DFT results

Crystal	Space group	System	Theory	Remark	Result	expt.
AlB2-type hafnium diboride	P6/mmm	-	AM05	-	electronic DOS in a window of about ±0.2 eV centered on the Fermi energy 0.098 states/eV per atom; free-carrier plasma energy averaged over all directions 4.762 eV; basal-plane Drude plasma energy ħω_p 4.856 eV; intraband plasma energy for polarisation parallel to the c axis 4.569 eV; bulk resistivity × MFP, directional mean 21.56 10⁻¹⁶ Ω m²; in-plane ρ0 × λ (⊥ c) 20.73 10⁻¹⁶ Ω m²	-
tin (Sn)	Immm	at 1 GPa	MS2	-	computed band gap 0.00 eV	Sn (Fd-3m) at ambient pressure: band gap 0 eV (at an unstated temperature)
NiCuAl4	P4/mmm	on the lattice of PtCuAl4	DFT-PBEsol	-	electronic DOS in a window of about ±0.2 eV centered on the Fermi energy 0.363 states/eV per atom	-
InSb	Pmmn	-1% uniaxial strain along [010]	rSCAN	-	computed band gap 0.00 eV	unstrained InSb (ZnS type, F-43m): band gap 0.17 eV (298 K)
IrCo3	Pm-3m	-	DFT-PBEsol	-	density 13.55 g/cc; lattice parameter a 3.563 Å; average distance from the Ir site to its 12 nearest neighbors 2.519 Å	-
Fe9CoPt2	P2/m	-	DFT-PBEsol	-	lattice parameter a 5.018 Å; unit cell dimension b 4.022 Å; c-axis lattice parameter 7.177 Å; density 10.92 g/cc; avg. NN distance rNN 2.463 Å; cell angle beta (conventional cell) 92.42 degrees	-
ordered Cd0.5Mg0.5Cl2	C2/m	-	BLYP+D3	-	softest optical mode frequency at q = 0 (negative if unstable) 71.26 cm-1	-
InS	-	sheet	DFT-PBE	-	E_vac − E_CBM 3.66 eV	-
Bi4SSe3I4	Pm	-	PBEsol+D3(BJ)	doubtful: it includes the strain energy of another functional's geometry	formation energy per atom -0.71 eV/atom	-
KHTa2O6	R3	-	DFT-PBE	-	average volume per atom 14.9 Å^3/atom	-
AuPdIn	P6_3/mmc	-	LDA (VWN)	-	electronic DOS in a window of about ±0.2 eV centered on the Fermi energy 0.328 states/eV per atom	-
Fe4CoNi	Amm2	+0.75% shear strain between [010] and [100]	MACE-MPA-0 (machine-learned potential)	-	E(ε) − E(0) 0.269 meV per atom; shear stress 0.974 GPa	-
Co11Pd3	P3m1	-	MACE-MPA-0 (machine-learned potential)	-	softest optical mode frequency at q = 0 (negative if unstable) 30.56 cm-1	-
YLi3	Fm-3m	-	DFT-PBEsol	without LO-TO splitting	highest Γ-point phonon frequency 322 cm-1	-
InAlP2	P-4m2	+1% uniaxial strain along [001], other dimensions held	GW (G₀W₀@PBE)	-	computed lowest direct band-gap energy E_dir 2.424 eV	In0.5Al0.5P (zincblende random alloy, F-43m): smallest direct gap 2.6 eV (film, low-temperature optical absorption)
3R-ScAgO2	-	-	DFT-PBE	-	average volume per atom 14.2 Å^3/atom	-
TaSiC2	Pm	-1% biaxial strain in the (001) plane	DFT (LDA)	-	longest Si–neighbour distance in the first coordination sphere 1.950 Å; strain component in the direction normal to (001) 0.809 %	-
ordered GaAs0.5Sb0.5	Pmm2	-	DFT-PBE	-	lattice parameter a 4.237 Å; unit cell dimension b 12.75 Å; c-axis lattice parameter 5.951 Å; density 5.207 g/cc; avg. NN distance rNN 2.551 Å; minimum first-shell coordination distance d_min of As 2.501 Å	-
half-Heusler TaFeSb	F-43m	-	PET-OMat-S (machine-learned potential)	-	bulk modulus B0 175 GPa	-
ordered Ga0.5Al0.5P	P-4m2	-	DFT (LDA)	-	Debye temperature from elastic wave velocities 475.0 K	-
spinel Mg2VO4	-	spins ferromagnetic	DFT-HSE06	-	net magnetic moment μ 0.14 μ_B/atom	-
ferroelectric LiNbO3	R3c	at 6 GPa	DFT-r2SCAN	-	computed lowest direct band-gap energy E_dir 3.955 eV	LiNbO3 (R3c) at ambient pressure: smallest direct gap 4.12 eV (optical absorption)
LaSc2BO6	R32	-	DFT-HSE06	-	computed lowest direct band-gap energy E_dir 5.233 eV	-
Li2NiZrO4	C2/m	-	DFT-PBE	-	minimum first-shell coordination distance d_min of Ni 2.131 Å; longest Ni–neighbour distance in the first coordination sphere 2.131 Å	-
Hg4GeS6	Cc	-1.5% biaxial strain in the (001) plane	HSE06@PBE	-	computed band gap 1.13 eV	-
double perovskite Ba2YBiO6	Fm-3m	-	DFT-PBEsol	-	lattice parameter a 8.566 Å; density 7.064 g/cc; avg. NN distance rNN 2.289 Å	a = 8.568 Å (cubic ordered perovskite)
ordered NaTa0.5Nb0.5O3	P4/m	+3% biaxial strain in the (001) plane	DFT-PBE	-	E(ε) − E(0) 16.99 meV per atom; average in-plane stress (tensile positive) 7.454 GPa	-
InGa2Sb3	Cm	Cm order with 44% unlike pairs	SevenNet-0 (machine-learned potential)	-	average volume per atom 32.2 Å^3/atom	-
ordered Sn0.25Si0.25Ge0.5O2	P2/m	+2.25% shear strain between [001] and [010]	r²SCAN+D3(BJ)	-	computed lowest direct band-gap energy E_dir 2.071 eV	-
γ''-NbNi3	-	-	DFT-PBEsol	-	electronic DOS in a window of about ±0.2 eV centered on the Fermi energy 0.440 states/eV per atom; mean Fermi velocity ⟨vF⟩ 3.854 10⁵ m/s	-
lanthanum yttrium oxide (LaYO3)	P3m1	-	GW (G₀W₀@PBE)	-	computed band gap 5.91 eV	-
Y3Ni13B2	P6/mmm	+0.5% biaxial strain in the (0001) plane	DFT-PBE	-	net magnetic moment μ 0.06 μ_B/atom	unstrained Y3Ni13B2 (phase not stated): saturation moment per atom 0.0139 μB (5 K, in 5 T, weak ferromagnetism)